| Crystal | Symmetry | System | Theory | Remark | Result | experiment |
|---|---|---|---|---|---|---|
| Zr₂TiMo₃N₆ | P312, No. 149 | - | HSE | - | density of states within about 0.4 eV of the Fermi energy 0.244 states/eV per atom | - |
| WRuN2 | P3m1 | - | GGA-PBEsol | - | formation energy per atom 0.06 eV/atom | - |
| ZrS₂ | P6₃mc, No. 186 | -3% biaxial strain parallel to (0001) | HSE06+D3 | without LO-TO splitting | highest Γ-point phonon frequency 386 cm⁻¹ | unstrained ZrS2 (1T trigonal (phase I), P-3m1): highest zone-centre phonon 332.7 cm⁻¹ (powder, Raman scattering) |
| AgTlS | Pnma, No. 62 | - | HSE | - | calculated band gap 1.09 eV | - |
| Ga3BP3Bi | Amm2 | - | r²SCAN+D3(BJ) | doubtful | orientationally averaged electronic relative permittivity ε_r,∞ 11.96; isotropically averaged refractive index n(λ → ∞) 3.459 | - |
| NiAgCu₂ | I-4m2, No. 119 | - | EAM (force field) | - | softest optical mode frequency at q = 0 (negative if unstable) 126.5 cm⁻¹ | - |
| MoV₂ | I4₁/amd, No. 141 | - | r²SCAN | - | density of states within about 0.4 eV of the Fermi energy 0.729 states/eV per atom; maximum phonon frequency at Γ (simulation cell) 443.9 cm⁻¹ | - |
| CdZn₃Se₃Te | P3m1, No. 156 | - | HSE | doubtful: it includes the strain energy of another functional's geometry | formation energy per atom -0.72 eV/atom | - |